Compound	Space group	Method	Result	lab value
MgTa2O6	P42/mnm	MACE-MPA-0+D3(BJ) (machine-learned potential)	mean atomic volume 12 A^3/atom	volume = 11.38 Å³/atom (diffraction)
zinc blende ZnSe	-	HSEsol	calculated band gap 2.3 eV	band gap = 2.7 eV (bulk)